[PET-OMAD-S (machine-learned potential)] HfTi2Ge2 (space group P4/mbm): formation enthalpy = -0.72 eV/atom
[r²SCAN+SOC] L12 AuCu3 (space group Pm-3m), silver-for-gold substitution (Ag_{Au}), 1 in 8: average DOS within approximately ±0.4 eV of the Fermi level = 0.285 states/eV per atom
[PET-OMat-S (machine-learned potential)] Co5NiCu (space group R3m), (11-20) surface, 6.1 Å film: specific surface energy = 2.35 J m-2
[DFT (r2SCAN)] MoIr2Al8 (space group Immm): average DOS within approximately ±0.4 eV of the Fermi level = 0.234 states/eV per atom
[HISS] BaSr3Sb2O (space group I4mm): computed energy gap = 1.60 eV
[r²SCAN+D4+SOC] CsRbCd2P2 (space group P-3m1): formation enthalpy = -0.44 eV/atom
[DFT (PBEsol)] ordered GaSe0.5S0.5, arsenic-for-sulfur substitution (As_{S}) in a sheet, 1 in 8: valence band maximum below the vacuum level = 5.59 eV
[rVV10] As14In2Te19 (space group P1), close pair: shortest In–In distance = 3.219 Å
[PBEsol+D3(BJ)] laurionite-type SrHOI, (010) slab, 6.3 Å film: E_vac − E_CBM = 1.34 eV
[DFT (PBEsol)] KH2CoPO5 (space group Pmn21), Ge substituting for P, 1 in 4 (remark: doubtful): computed maximum gap around the Fermi energy = 0.843 eV
[DFT (r2SCAN)] BaH4O2Br2 (space group C2/c): computed lowest direct band-gap energy E_dir = 5.158 eV
[MS-PBEl] MgTa4Rh5 (space group P4/mmm), (110) slab, 8.2 Å film: average DOS within approximately ±0.2 eV of the Fermi level = 0.962 states/eV per atom
[MACE-MPA-0 (machine-learned potential)] ordered YSc0.5In0.5N2 (space group Pmm2): formation enthalpy = -1.24 eV/atom
[r²SCAN+SOC] Ti4CuGa5 (space group P4/m), (110) slab, 4.4 Å film: work function = 3.80 eV
[LMBJ] Sr-åkermanite (Sr2MgSi2O7), gold-for-magnesium substitution (Au_{Mg}), 1 in 4: computed maximum gap around the Fermi energy = 3.402 eV, computed HOMO-LUMO energy gap ΔEHL = 1.583 eV [measured: undoped Sr2MgSi2O7 (P-421m): optical gap 7.29 eV (powder, 10 K, host exciton peak in synchrotron VUV excitation spectrum)]
[PBEsol+DMFT] Mn2Co3Si (space group Cmmm): maximum dynamically screened moment of a d shell in the paramagnetic state = 3.415 μB, maximum equal-time d-shell moment = 3.600 μB